Formula	Space group	System	Method	Remark	Result	experimental value
DyAsTe	Pnma	-	hybrid DFT (HSE06)	4f levels left out	calculated lowest direct bandgap 0.66 eV; calculated band gap including spin-orbit coupling 0.55 eV	-
Mg2Sn2AsP3	C2	-	hybrid DFT (HSE06)	-	calculated lowest direct bandgap 1.92 eV; calculated band gap including spin-orbit coupling 1.89 eV	-
ZnGeAsP	I212121	-	hybrid DFT (HSE06)	-	calculated lowest direct bandgap 1.63 eV; calculated band gap including spin-orbit coupling 1.58 eV; D_calc 4.73 g/cm³; energy relative to competing phases 7 meV atom⁻¹	-
CaNbO4	P-1	-	DFT (r2SCAN)	-	calculated lowest direct bandgap 3.58 eV	-
Sr2SnO4	P42/ncm	-	hybrid DFT (HSE06)	-	calculated lowest direct bandgap 4.57 eV	Sr2SnO4 (Cmce): optical gap = 4.6 eV (roughly, at an unstated temperature, by optical absorption)
InBiO4	Cmmm	-	hybrid DFT (HSE06)	-	calculated lowest direct bandgap 0.70 eV; calculated band gap including spin-orbit coupling 0.75 eV	-
InZn3CuS5	P1	-	hybrid DFT (HSE06)	-	calculated lowest direct bandgap 2.18 eV; calculated band gap including spin-orbit coupling 2.18 eV	-
Li2Sn3P4O14	P-1	-	hybrid DFT (HSE06)	-	calculated lowest direct bandgap 4.31 eV; calculated band gap including spin-orbit coupling 3.87 eV; D_calc 3.46 g/cm³; energy relative to competing phases 63 meV atom⁻¹	-
ZnHg2Te3	Cc	-	hybrid DFT (HSE06)	-	calculated lowest direct bandgap 0.66 eV; calculated band gap including spin-orbit coupling 0.36 eV	-
Al3InP4	P-43m	-	hybrid DFT (HSE06)	-	calculated lowest direct bandgap 2.41 eV; calculated band gap including spin-orbit coupling 2.36 eV	-
Cu2MoO5	C2/m	-	hybrid DFT (HSE06)	-	calculated lowest direct bandgap 3.26 eV; calculated band gap including spin-orbit coupling 3.18 eV; D_calc 4.57 g/cm³; energy relative to competing phases 24 meV atom⁻¹	-
AlCdSbTe	R3m	non-spin-polarized	r²SCAN+rVV10	-	calculated lowest direct bandgap 1.41 eV	-
SnPb3Te4	P4/mmm	-	hybrid DFT (HSE06)	-	calculated lowest direct bandgap 0.67 eV	-
ZrSrSi2O7	P21/c	-	hybrid DFT (HSE06)	-	calculated lowest direct bandgap 6.74 eV	-
PbGeB2O6	R-3	-	r²SCAN+rVV10	-	calculated lowest direct bandgap 5.05 eV	-
ScGaP2O8	Pmc21	-	r²SCAN+U	-	calculated lowest direct bandgap 5.20 eV	-
scheelite-type PbWO4	I41/a	-	hybrid DFT (HSE06)	-	calculated lowest direct bandgap 4.71 eV; calculated band gap including spin-orbit coupling 4.30 eV; D_calc 8.25 g/cm³; energy relative to competing phases -53 meV atom⁻¹	band gap = 3.9 eV (scheelite), band gap = 4.7 eV (thermoluminescence and photocurrent), density = 8.46 g/cm³ (given as specific gravity)
Li3PS4	I-42m	-	HSE06+D3	-	calculated lowest direct bandgap 4.11 eV; D_calc 2.05 g/cm³; energy relative to competing phases 9 meV atom⁻¹	-
K2MgO2	Ibam	-	DFT (r2SCAN)	-	calculated lowest direct bandgap 3.76 eV	-
α-AlCaF5	-	-	hybrid DFT (HSE06)	-	calculated lowest direct bandgap 9.65 eV	-
Ga2Cu2Te3S	C2	-	hybrid DFT (HSE06)	-	calculated lowest direct bandgap 1.42 eV	-
NbLa3O7	Cmcm	-	hybrid DFT (HSE06)	-	calculated lowest direct bandgap 4.47 eV; calculated band gap including spin-orbit coupling 4.34 eV	NbLa3O7 (phase not stated): band gap = 3.9 eV (powder)
Sc2GeO5	C2/c	-	hybrid DFT (HSE06)	-	calculated lowest direct bandgap 6.12 eV; calculated band gap including spin-orbit coupling 6.12 eV; D_calc 4.03 g/cm³; energy relative to competing phases 49 meV atom⁻¹	-
CuC2N3H2	P-1	-	hybrid DFT (HSE06)	-	calculated lowest direct bandgap 3.76 eV	-